Simulation summary

ErTi$_{3}$N$_{4}$ (P6$_{3}$/mmc) by BEEF-vdW -> net magnetization 0.30 μ_B/atom
FeCo$_{2}$Ni$_{9}$ (P4/mmm), at 4 GPa by hybrid DFT (HSE06) -> net magnetization 1.24 μ_B/atom
Y$_{2}$Co$_{5}$P$_{2}$ (P4/mmm), +3% equibiaxial strain in (001), other strain components zero by DFT (PBEsol) -> net magnetization 0.06 μ_B/atom
manganese aluminum (MnAl) (Pm$\bar{3}$m), uniaxial strain ε = +1.5% along [111] by TM -> net magnetization 0.95 μ_B/atom
Co$_{7}$Pd$_{2}$ (P$\bar{6}$2m) by DFT (PBEsol) -> net magnetization 1.39 μ_B/atom
L12 Fe$_{3}$Ga (Pm$\bar{3}$m), uniaxial strain ε = -1.5% along [111] by LDA (VWN) -> net magnetization 1.67 μ_B/atom
CoPtF$_{6}$ (R$\bar{3}$) by B3LYP -> net magnetization 0.38 μ_B/atom
PbFe$_{2}$F$_{6}$ (P$\bar{3}$1m) by MS-PBEl -> net magnetization 0.89 μ_B/atom
MnCo4Fe4 (I4/mmm) by DFT (r2SCAN) (remark: doubtful: it relaxed to a cell whose proportions differ from the given one's by over 8%) -> net magnetization 2.46 μ_B/atom
L10 CoPt (P4/mmm), uniaxial strain ε = +1% along [001] by DFT (r2SCAN) -> net magnetization 1.22 μ_B/atom; vs lab value: unstrained CoPt (P4/mmm): net moment = 1.2 μB/atom
MgFe2O3 (C2/m) by DFT (PBEsol) -> net magnetization 1.33 μ_B/atom
CoNi$_{4}$ (I4/mmm), with the lattice vectors of RhNi$_{4}$ by DFT (LDA) -> net magnetization 0.82 μ_B/atom
CrVF$_{6}$ (R$\bar{3}$) by PBEsol+U -> net magnetization 0.62 μ_B/atom
Fe$_{2}$CoNi$_{5}$ (Pmmm), uniaxial strain ε = -2.4% along [001] by DFT (PBEsol) -> net magnetization 1.26 μ_B/atom
Ti$_{2}$CuAl$_{3}$ (P6$_{3}$/mmc), [11$\bar{2}$0], [0001] shear strain component = +3.6% by DFT (r2SCAN) -> net magnetization 0.28 μ_B/atom
Fe2AlB2 (Cmmm), +0.8% biaxial strain in the (001) plane by DFT (PBEsol) -> net magnetization 0.46 μ_B/atom; vs lab value: unstrained Fe2AlB2 (Cmmm): saturation moment per atom = 0.48 μB (2 K, saturation magnetisation)